DFT results

Cu4Zr3Ge4 (Immm); r²SCAN; volume: 15.7 Å³/atom
dihafnium selenide (P6_3/mmc); r²SCAN+rVV10; volume: 20.6 Å³/atom
zirconium silicon telluride (P4/nmm); optB88-vdW; volume: 22.6 Å³/atom; vs experiment: volume = 21.66 Å³/atom (295 K, diffraction)
MgGeTeO6 (P-31c); r²SCAN+rVV10; volume: 10.7 Å³/atom
potassium metathiosilicate (C2/m); r²SCAN+rVV10; volume: 26.5 Å³/atom
Hf2Sc2HO (P-4m2); PBE; volume: 17.6 Å³/atom
Ni2Pd2As3Te2 (R3m); r²SCAN; volume: 19.2 Å³/atom
rhombohedral cesium lead fluoride; r²SCAN; volume: 22.1 Å³/atom; vs experiment: volume = 21.84 Å³/atom (diffraction)
Cs4Mo3O12H2 (P-1); r²SCAN; volume: 20.1 Å³/atom
lead metavanadate (C2/m); r²SCAN+rVV10; volume: 13.7 Å³/atom
SrRu2C2 (Fddd); r²SCAN; volume: 14.1 Å³/atom
TaGa2LiO6 (R3); r²SCAN; volume: 10.1 Å³/atom
Pb2Na2O3 (I2_13); r²SCAN; volume: 17.3 Å³/atom
GeSi2O6 (C2); r²SCAN; volume: 12.9 Å³/atom
Ca9Ba2Sb6 (P-31m); PBE; volume: 35.1 Å³/atom
PaCF (R-3m); r²SCAN; volume: 14.7 Å³/atom